Calculated properties

BaLuTe2F (space group P4/mmm) / WC / bulk modulus B0 54 GPa
zeta-Fe2N-type CV2, P = 10 GPa / LDA / density of states N(E) averaged over approximately EF ± 0.4 eV 0.660 states/eV per atom
Ru (space group Fm-3m) / AM05 / V/N 13.3 A^3/atom [experiment: Ru (P63/mmc): volume 13.57 Å³/atom (diffraction)]
In2SnF6 (space group Fm-3m) / PBEsol / lowest q = 0 optical phonon frequency ν_opt (minus sign if imaginary) -54.66 1/cm
Y2CuAl (space group P4/mmm) / HSE12 / calculated VBM–CBM gap 0.00 eV
Zn2Hf7O16 (space group R-3) / PBEsol / enthalpy of formation -3.22 eV per atom
Sr2PdAl (space group R3m) / HSE06 / enthalpy of formation -0.53 eV per atom
CaMnSb2 (space group P4/nmm), under biaxial strain of -1.5% in the (001) plane / r²SCAN / net magnetic moment μ 0.00 μ_B/atom
MnTe (space group P63/mmc), under biaxial strain of -1% in the (0001) plane / PBEsol / net magnetic moment μ 0.00 μ_B/atom
Hf2Co2Ag (space group P4/mbm) / LDA / density of states N(E) averaged over approximately EF ± 0.2 eV 0.832 states/eV per atom
FeSi-type CrGe, -1.5% [111] uniaxial strain / HSE06 / net magnetic moment μ 1.00 μ_B/atom
Co7Al (space group Fm-3m), +0.75% biaxial strain in the (001) plane / PBEsol+DMFT / highest long-lived on-site d-electron moment in the paramagnetic (PM) phase 0.614 μ_B / max. instantaneous d moment 1.611 μ_B / mass enhancement m*/m 1.899
Cu2NiSnO4 (space group P2/m), AFM ↑↓↑↓ / r²SCAN / net magnetic moment μ 0.00 μ_B/atom
PbCoF4 (space group C2/m) / PBEsol+DMFT / calculated VBM–CBM gap 5.49 eV
Cd7HgSeTe7 (space group R3m) / r²SCAN / orientationally averaged effective hole mass (harmonic average) 0.203 m₀
PdTe (space group Fm-3m), under biaxial strain of +1% in the (001) plane / optB88-vdW / V/N 23.1 A^3/atom [experiment: unstrained PdTe (P63/mmc): volume 21.17 Å³/atom (diffraction)]
In3Ga3PSb5 (space group Pmm2), under biaxial strain of -2.4% in the (001) plane / r²SCAN / density of states N(E) averaged over approximately EF ± 0.4 eV 0.344 states/eV per atom / strain energy Es -6.847 meV per atom / average in-plane stress (σxx + σyy)/2 (tensile > 0) -0.125 GPa
PtTeSe (space group P-3m1) / TM / density of states N(E) averaged over approximately EF ± 0.4 eV 0.345 states/eV per atom
ordered In0.25Ga0.75TlSe2 (space group P3m1) / r2SCAN+D3(BJ) / V/N 28.1 A^3/atom
Hf2TlN (space group R3m) / TM / density of states N(E) averaged over approximately EF ± 0.2 eV 0.381 states/eV per atom / average band velocity magnitude at EF 4.536 10⁵ m/s
LaPb2 (space group Cmmm) / HSE06 (remark: doubtful: it includes the strain energy of another functional's geometry) / enthalpy of formation -0.64 eV per atom [experiment: LaPb2 (phase not stated): formation enthalpy -180.8 kJ/mol (direct isoperibol calorimetry)]
C8H20AsLiO4 (space group C2/c), P = 12 GPa / r2SCAN+rVV10 / net magnetic moment μ 0.06 μ_B/atom
CrCo2Ge (space group P4/mmm) / PBEsol / calculated VBM–CBM gap 0.00 eV
LiAgC2 (space group P-6m2), (0001) biaxial strain, ε∥ = +3%, ε⊥ = 0 / HSE06 / calculated minimum direct band gap 3.526 eV / orientationally averaged effective hole mass (harmonic average) 1.335 m₀ / strain energy Es 4.124 meV per atom / average in-plane stress (σxx + σyy)/2 (tensile > 0) 1.359 GPa